Calculations on GdHg5 in P6322 with r²SCAN yield an enthalpy of formation of -0.21 eV per atom.
Calculations on Cu3O4Sr in Cmmm with r²SCAN yield a volume per atom of 13.3 Å3/atom.
Calculations on half-Heusler CuMgSb with r²SCAN yield a shear modulus of 44 GPa and an elastic modulus of 110 GPa.
Calculations on InO5Ra2Y in Ima2 with r²SCAN yield a volume per atom of 18.7 Å3/atom.
Calculations on AgAlO2 in I-42d with GGA-PBE yield a volumetric mass density of 5.29 g/cm3, a decomposition energy ΔEd (compound minus competing phases) of 79 meV/atom and an atomization energy per atom of 4.91 eV per atom.
With r²SCAN, we obtain for BrIrSe in P63mc a net magnetization of 0.00 Bohr magnetons per atom.
Calculations on CaIr2Be2 in P4/nmm with r²SCAN yield a net magnetization of 0.00 Bohr magnetons per atom.
Calculations on CrVO4-type O4PTi with r²SCAN yield a calculated bandgap of 0.97 eV.
With r²SCAN, we obtain for As2MnSr in Imm2 a volume per atom of 23.4 Å3/atom.
Calculations on NiFeF7 in P-1 with r²SCAN yield a largest local moment of 3.05 μB, a magnetization of 0.00 T and an E(lowest non-FM order) − E(FM) of -8 meV per magnetic atom.
With r²SCAN, we obtain for AcClS in Pnma a net magnetization of 0.00 Bohr magnetons per atom.
Experiment gives CsBO2 (R-3c) a volume of 18.71 Å³/atom (diffraction). Calculations on CsBO2 in Cmc21 with r²SCAN yield a volume per atom of 18.4 Å3/atom.